Simulation summary

HSE06 hybrid DFT predicts that Al₂B₃N₅ (I4̄m2, No. 119) (at 10 GPa) has a relative change in volume ΔV/V0 of -3.041 %.
r2SCAN+D3(BJ) predicts that NaZnCl₃ (Cmc2₁, No. 36) has an effective mass of electrons of 0.45 m_0.
DFT (PBEsol) gives Ba₃BrCl₅ (Amm2, No. 38) an ε(0) of 12.3.
In the lab, unstrained PbS (Fm-3m) shows a highest zone-centre phonon of 65 cm⁻¹ (at 300 K). DFT-LDA predicts that galena (PbS) (Fm3̄m, No. 225) (+0.5% uniaxial strain along [110]) (remark: without LO-TO splitting) has a highest phonon wavenumber at q = 0 (without LO–TO splitting) of 80 cm-1.
OFR2 gives ZnHfO₃ (R3̄, No. 148) a computed lowest direct bandgap of 4.285 eV.
DFT (PBEsol) gives ordered Hf₀.₂₅Ti₀.₇₅RhAs (P4̄3m, No. 215) a volume of 16.9 A^3/atom.
SCAN gives BaSbO₃ (R3̄, No. 148) an effective mass of electrons of 0.29 m_0.
r2SCAN+D3(BJ) predicts that MgAu₂F₈ (C2/m, No. 12) (-3% biaxial strain in the (001) plane) has a lattice parameter a of 8.598 Å, a lattice constant b of 6.255 Å, a lattice parameter c of 5.478 Å, a calculated density of 6.601 g cm⁻³, an average distance from each atom to its closest neighbor of 1.923 Å and a shortest Au–neighbor distance in the first coordination shell of 1.907 Å.
DFT (PBEsol) gives HfSn3O8 (I-42m) a mean high-frequency relative permittivity of 5.316, a direction-averaged n(0) of 2.306 and a double refraction (ne − no) of -0.074.
DFT-LDA predicts that PbGe₁₂Si₃ (P3m1, No. 156) has a volume of 22.2 A^3/atom.
As measured, SrZnO2 (Pnma) has a band gap of 3.95 eV (nanostructure, optical absorption edge). DFT (PBEsol) predicts that SrZnO₂ (R3̄m, No. 166) has a computed energy band gap of 2.38 eV.
N12 predicts that L10 AuCu (-2.4% uniaxial strain along [001], other dimensions held) has a density of states N(E) averaged over approximately EF ± 0.2 eV of 0.284 states/eV per atom.
evGW0@r2SCAN gives kesterite Cu₂ZnSnS₄ (+3% uniaxial strain along [001], other dimensions held) a computed lowest direct bandgap of 0.931 eV.
MACE-MPA-0 (machine-learned potential) gives Na₂PbGeCl₆ (R3, No. 146) a formation energy from the elements of -1.43 eV per atom.
rMS-RPBEl predicts that CaLaNi (I4mm, No. 107) has a density of states N(E) averaged over approximately EF ± 0.2 eV of 1.089 states/eV per atom.
DFT (PBEsol) gives RuPtCoNi₅ (P4/mmm, No. 123) a computed energy band gap of 0.00 eV.